PET-MAD-S 1.6 (machine-learned potential) predicts that zinc-blende CdSe (+0.8% biaxial strain in the (001) plane) has a volume of 29.0 Å³/atom. As measured, unstrained CdSe (P63mc) has a volume of 28.05 Å³/atom (diffraction).
GGA-PBEsol predicts that BaHI (space group P4/nmm, no. 129) has a bulk modulus of 29 GPa.
r²SCAN gives B2 PdCu (space group Pm-3m, no. 221) (remark: doubtful) a density of states within about 0.2 eV of the Fermi level of 0.574 states/eV per atom.
r²SCAN predicts that hexagonal Na3Sb (+2% biaxial strain in the (0001) plane, other dimensions held) has an electron effective mass of 0.11 m_e.
PBE+D3(BJ) gives LiAuGe (space group P63/mmc) a volume of 16.3 Å³/atom.
r²SCAN gives HfWSi (space group P3m1, no. 156) a bulk modulus of 161 GPa.
GGA-PBEsol predicts that GaScAl2N4 (space group R-3m) has an electron effective mass of 0.46 m_e.
GGA-PBEsol predicts that CdSi2 (space group P-3m1, no. 164) has a resistivity times mean free path, ρλ (in the basal plane) of 13.73 10⁻¹⁶ Ω m² and a resistivity times mean free path, ρλ (along c) of 12.92 10⁻¹⁶ Ω m².
PET-MAD-S 1.6 (machine-learned potential) predicts that rosiaite (PbSb2O6) (+2% biaxial strain in the (0001) plane) has a mean lattice thermal conductivity at 300 K of 4.573 W/(m K), a lattice thermal conductivity across the c axis at 300 K of 5.894 W/(m K), a lattice thermal conductivity along the c axis at 300 K of 1.932 W/(m K) and a mean lattice thermal conductivity at 300 K with a single isotope of each element of 4.596 W/(m K).
MACE-MPA-0 (machine-learned potential) gives Ni3SnIn2 (space group P-6m2, no. 187) an elastic constant C44 of 44.10 GPa, a Poisson's ratio (Hill average) of 0.281, a longitudinal speed of sound in a polycrystal of 4.392 km/s, a transverse speed of sound in a polycrystal of 2.425 km/s and an elastic Debye temperature of 309.7 K.
HSEsol gives Sc2InN3 (space group P-3m1, no. 164) a calculated smallest direct gap of 3.292 eV.
GGA-PBEsol gives TiSiC2 (space group P-4m2, no. 115) (-1% biaxial strain in the (110) plane) a longitudinal speed of sound in a polycrystal of 9.047 km/s, a transverse speed of sound in a polycrystal of 4.487 km/s and an elastic Debye temperature of 664.4 K.
r²SCAN gives AgCuIn (space group F-43m, no. 216) an elastic Debye temperature of 162.1 K.
GW (G0W0@PBE) gives ZnSiN2 (space group P3m1, no. 156) a calculated band gap of 1.97 eV.
PET-OMAD-S (machine-learned potential) gives PtIn2 (space group Fm-3m) a bulk modulus of 99 GPa.
GGA-PBEsol gives ordered Sc0.5Al0.5N (space group R3m, no. 160) (+0.8% uniaxial strain along [1-100]) (remark: doubtful) a hole mass (harmonic mean over directions) of 2.141 m_e.